Compound & Space group & Case & Method & Remark & Result & experiment \\
\hline
L10 CoPt & P4/mmm, No. 123 & +2% [001] uniaxial strain, lateral dimensions fixed & HSE06 & - & magnetic moment 1.26 μB per atom & unstrained CoPt (P4/mmm): net moment 1.2 μB/atom \\
AlB2-type hafnium diboride & P6/mmm, No. 191 & +1% [1-100] uniaxial strain & PET-OMAD-S (machine-learned potential) & - & energy relative to the unstrained cell 1.412 meV/atom; uniaxial stress, positive in tension 4.784 GPa & - \\
MgPtPdGa & Pmmm, No. 47 & - & SCAN & - & calculated band gap 0.00 eV & - \\
KLaTi2O6 & Imm2 & - & HSE06 & - & density 5.203 g/cm³; mean distance to the nearest neighbour 2.036 Å; lattice constant a 5.505 Å; lattice constant b 7.761 Å; lattice constant c 5.523 Å; mean distance from the Ti site to its 6 nearest neighbours 1.959 Å & - \\
Sc3Ru2Cu & P4/mmm & - & r2SCAN & - & formation energy -0.55 eV per atom & - \\
Li$_2$MgSnSe$_4$ & P2/m, No. 10 & - & r2SCAN & without LO-TO splitting & highest zone-center phonon 308 cm⁻¹ & - \\
Cd$_2$MgSe$_2$Te & Immm, No. 71 & - & HSE06 & - & formation energy -0.75 eV per atom & - \\
Ta$_2$CN & Amm2, No. 38 & - & r2SCAN+rVV10 & - & density of states within about 0.4 eV of the Fermi level 0.299 states/eV per atom & - \\
AuAg & Fd-3m, No. 227 & - & PBEsol+SOC & doubtful: it includes the strain energy of another functional's geometry & formation energy -0.03 eV per atom & Ag0.5Au0.5 (alloy, Fm-3m): formation enthalpy -0.95 kcal/mol (solid solution) \\
yavapaiite-type BaGeP2O8 & C2/m & - & CHGNet 0.3.0+D3(BJ) (machine-learned potential) & - & volume 13.1 Å³ per atom & volume 12.95 Å³/atom (293 K, diffraction) \\
SrPb2SnO & P4/mmm & on the lattice of Ba2SrSnO & LDA & - & calculated band gap 0.00 eV & - \\
Mo$_2$ZrN & Cmmm, No. 65 & - & PBEsol & without LO-TO splitting & highest zone-center phonon 583 cm⁻¹ & - \\
Be2Zn2TeSe3 & Pm & - & MN12-L & doubtful & electron effective mass 0.33 electron masses & - \\
HfCo$_3$ & Pm-3m, No. 221 & - & r2SCAN & - & density of states within about 0.2 eV of the Fermi level 0.947 states/eV per atom; mean Fermi velocity 2.593 10⁵ m/s; spin polarisation near the Fermi level -94.01 %; largest spin moment on one atom 1.177 μB & - \\
In$_6$NPSb$_4$ & Pmm2, No. 25 & - & LDA & - & density of states within about 0.4 eV of the Fermi level 0.134 states/eV per atom & - \\
ruthenium tetraphosphide & C222$_1$, No. 20 & - & SevenNet-0 (machine-learned potential) & - & bulk modulus 140 GPa & - \\
PtAl$_4$Si & R-3m, No. 166 & - & r2SCAN & - & lattice constant a 4.227 Å; lattice constant c 20.38 Å; density 5.232 g/cm³; mean distance to the nearest neighbour 2.517 Å & - \\
GaAl$_3$As$_3$Sb & Cm, No. 8 & (100)-plane biaxial strain: -0.5% & WC & - & volume 24.5 Å³ per atom & - \\
MgCd$_2$S$_2$Se & I-4m2, No. 119 & (001)-plane biaxial strain: +2.4% & r2SCAN & without LO-TO splitting & highest zone-center phonon 334 cm⁻¹ & - \\
CdRhNiPb & F-43m, No. 216 & - & MACE-MPA-0 (machine-learned potential) & - & bulk modulus 105 GPa & - \\
Mn$_3$Pt & Pm-3m, No. 221 & biaxially strained by +3% in the (110) plane, cell otherwise fixed & MVS & - & density of states within about 0.2 eV of the Fermi level 0.826 states/eV per atom; mean Fermi velocity 3.379 10⁵ m/s; spin polarisation near the Fermi level -43.56 %; largest spin moment on one atom 3.546 μB & Mn3Pt (Pm-3m): ordered moment 3 μB (for Mn, give or take 0.3, at 77 K, by neutron diffraction, on a powder) \\
TiSi$_3$C$_4$ & P3m1, No. 156 & - & PBEsol & - & formation energy -0.17 eV per atom & - \\
BaSr$_3$Cd$_2$Sb$_4$ & Cm, No. 8 & - & SCAN & doubtful: it includes the strain energy of another functional's geometry & formation energy -0.95 eV per atom & - \\
Ca3Y & Pm-3m & - & PET-MAD-S 1.6 (machine-learned potential) & - & lowest optical phonon at the zone centre (negative if imaginary) 117.6 cm⁻¹ & - \\